DFT results

ZrCuSi<sub>2</sub> in P4/nmm
functional: DFT (r2SCAN)
bulk modulus: 137 GPa

C<sub>12</sub>H<sub>24</sub>N<sub>2</sub>O<sub>2</sub> in P2<sub>1</sub>/c
functional: r2SCAN+rVV10
bulk modulus: 15 GPa

Ba<sub>2</sub>Al<sub>3</sub>Si<sub>2</sub> in C2/m
functional: DFT (r2SCAN)
bulk modulus: 47 GPa

C20H15AuN2Sn in C2/c
functional: r2SCAN+rVV10
bulk modulus: 15 GPa

cubic KZn13 in #226
functional: DFT (r2SCAN)
bulk modulus: 77 GPa

Rh<sub>6</sub>PtGa in C2/m
functional: DFT (r2SCAN)
bulk modulus: 261 GPa

ZrCuAl in Imma
functional: DFT (r2SCAN)
bulk modulus: 127 GPa

ScMgPt<sub>2</sub>Ga<sub>2</sub> in P-3m1
functional: DFT (r2SCAN)
bulk modulus: 123 GPa

tetragonal SmAu2Al2 in #129
functional: DFT (r2SCAN)
bulk modulus: 111 GPa

YSn<sub>2</sub> in Cmcm
functional: DFT (r2SCAN)
bulk modulus: 63 GPa

La<sub>4</sub>ScMg in P4/mmm
functional: DFT (r2SCAN)
bulk modulus: 28 GPa

HfCu<sub>4</sub>Si<sub>2</sub> in P4<sub>2</sub>/mnm
functional: DFT (r2SCAN)
bulk modulus: 162 GPa

Y<sub>4</sub>CoAl in F-43m
functional: DFT (r2SCAN)
bulk modulus: 58 GPa

FePd<sub>3</sub> in I4/mmm
functional: DFT (r2SCAN)
bulk modulus: 186 GPa
measured: FePd3 (atomically ordered cubic (Cu3Au type), Pm-3m): bulk modulus = 183 GPa (high-pressure powder neutron diffraction)

BiSbF<sub>8</sub> in P2<sub>1</sub>/m
functional: r2SCAN+rVV10
bulk modulus: 38 GPa

InCrCl<sub>6</sub> in C2
functional: r2SCAN+U+rVV10
bulk modulus: 20 GPa